With r2SCAN, we obtain for tetragonal TaW6 (I4/mmm, tetragonal) a cell volume per atom of 16.2 Å³/atom.
Calculations on the tetragonal Pb4SnSSe4(110) surface (I4/m, tetragonal) (t_film = 13.5 Å) with MS-B86bl yield a VBM depth below vacuum of 4.30 eV.
With rev-vdW-DF2, we obtain for lead-site antimony (6-fold site) in shandite-type Pd3Pb2Se2 (sublattice concentration 1/8) a N(E) within ~0.4 eV of EF of 0.362 states/eV per atom.
Calculations on hafnium-site bismuth in monoclinic HfGeO4 (C2/c, monoclinic) (sublattice concentration 1/4) with PET-OMat-S (machine-learned potential) yield a substitutional energy of 8.34 eV.
With HSEsol, we obtain for neutral interstitial hydrogen in hexagonal Al3N2As (P6_3mc, hexagonal) (supercell size: 48 atoms) a N(E) within ~0.4 eV of EF of 0.056 states/eV per atom.
With PBEsol, we obtain for the orthorhombic Ca2SnO4(100) surface (Pbam, orthorhombic) (t_film = 11.5 Å) an electron affinity (EA) of 3.79 eV.
Calculations on Si substituting for Ge in Ba2Mg6Ge3 (P31m) (1 in 9) with r2SCAN yield a unit-cell edge length a of 8.497 Å, a lattice parameter c of 4.624 Å, a ⟨dNN⟩ (dopant site, 5-fold coordination) of 2.782 Å and a relative change in volume per atom of -0.144 %.
When CdI2 (P63mc) is measured, the smallest direct gap is 3.8 eV (at an unstated temperature, by optical reflectivity, on a single crystal). Calculations on a sheet of rhombohedral CdI2 (R-3m, rhombohedral) (4L) with LDA yield a calculated lowest direct bandgap of 2.467 eV.
Calculations on the hexagonal BaNi3(10-10) surface (P6_3/mmc, hexagonal) (t_film = 10.6 Å) with r2SCAN yield a N(E) within ~0.2 eV of EF of 1.086 states/eV per atom.
With HSE06, we obtain for a neutral tantalum-on-niobium antisite in orthorhombic Ta3Nb2Fe (Cmmm, orthorhombic) (supercell size: 24 atoms) (remark: doubtful) a net spin magnetisation per cell of 4.679 μ_B.
Calculations on monoclinic ZnCd5Se3S3 (Pm, monoclinic) with PBEsol yield a bulk modulus B of 59 GPa.
With r2SCAN, we obtain for a neutral I-on-Mg antisite in Li2MgI4 (Cmmm) (42-atom cell) (remark: doubtful) a largest local spin magnetic moment μ_spin of 1.160 μ_B.
Calculations on rhombohedral Hf2C (R-3m, rhombohedral) with PBEsol yield a N(E) within ~0.2 eV of EF of 0.548 states/eV per atom and an average Fermi velocity of 3.945 10⁵ m/s.
Calculations on silicon-site germanium (site 5 of 5) in trigonal HfCo2NiSi5 (P3m1, trigonal) (sublattice concentration 1/20) with r²SCAN+rVV10 yield a substitutional energy of 0.54 eV.
With r2SCAN, we obtain for neutral interstitial phosphorus in hexagonal Ta2BP (P6_3/mmc, hexagonal) (supercell size: 32 atoms) a largest host-atom relaxation distance of 2.847 Å.
Calculations on monoclinic ordered GaSe0.125S0.875 (Cm, monoclinic) with BLYP+D3(BJ) yield a harmonic mean of the directional hole effective masses of 0.422 mₑ.
Calculations on SmAuBi2 (P4/nmm) with PBEsol yield a magnetization M of 1.43 μB per atom.
Calculations on the (11-20) surface of NaTbS2 (R-3m) (4.0 Å film) with PBEsol yield an electron affinity (EA) of 3.97 eV.
Calculations on LiGaS2 (I-42d) with PBEsol yield an average electron effective mass of 0.33 mₑ.
Calculations on a sheet of triclinic LiCN4H2O (P-1, triclinic) (thickness 1 layer) with r²SCAN+D4 yield a formation enthalpy of -0.42 eV atom⁻¹.
With SCAN+rVV10, we obtain for hexagonal MgZr6Sn (P-6m2, hexagonal) a cell volume per atom of 22.1 Å³/atom.
Calculations on the monoclinic BaCuBiSe3(010) surface (P2_1/m, monoclinic) (t_film = 10.4 Å) with r2SCAN yield a VBM depth below vacuum of 4.19 eV.
Calculations on a (100) film of ScPd2Cu (approximately 10 Å in thickness, {110}-oriented in the parent tetragonal frame, silver in place of the outermost copper) with PBEsol yield a N(E) within ~0.2 eV of EF of 0.441 states/eV per atom.
With HISS, we obtain for zinc-site cadmium (8-fold site) in orthorhombic Ca2Zn3Ga4Sn (C222, orthorhombic) (sublattice concentration 1/9) a N(E) within ~0.4 eV of EF of 0.180 states/eV per atom.
With MACE-MPA-0 (machine-learned potential), we obtain for nitrogen-site silicon (site 3 of 6) in monoclinic In2Al2N3Sb (Pm, monoclinic) (sublattice concentration 1/12) a substitutional energy of 2.73 eV.
With r²SCAN+rVV10, we obtain for a sheet of orthorhombic VSnS4 (Pmn2_1, orthorhombic) (thickness 1 layer) a largest local spin magnetic moment μ_spin of 1.127 μ_B.
With r2SCAN, we obtain for the cubic VRh3(311) surface (Pm-3m, cubic) (t_film = 4.5 Å) a surface energy per unit area of 2.58 J m⁻².
Calculations on a sheet of monoclinic CaTlBr3 (P2_1/m, monoclinic) (thickness 1 layer) with HSE06 (remark: doubtful) yield an average electron effective mass of 1.06 mₑ.
Calculations on monoclinic Ga4P2SbAs (Pm, monoclinic) with HSE06 yield a formation enthalpy of -0.38 eV atom⁻¹.
With HSE06, we obtain for copper-site scandium in orthorhombic Sr2CuO3 (Immm, orthorhombic) (sublattice concentration 1/5) (remark: doubtful: the average over energy may be far from the value at the Fermi level itself, and can even change the other way) a N(E) within ~0.4 eV of EF of 0.112 states/eV per atom.
Calculations on the orthorhombic Y7Pt2Se2(010) surface (Imm2, orthorhombic) (t_film = 22.6 Å) with PBEsol yield an electron work function of 3.63 eV.
Calculations on RhNiGe (F-43m) with r2SCAN yield a N(E) within ~0.4 eV of EF of 0.450 states/eV per atom, a G_Hill of 57.84 GPa, a VRH-averaged elastic modulus E of 157.1 GPa, an elastic constant C11 of 275.9 GPa, an elastic constant C12 of 138.3 GPa and an elastic constant C44 of 51.49 GPa.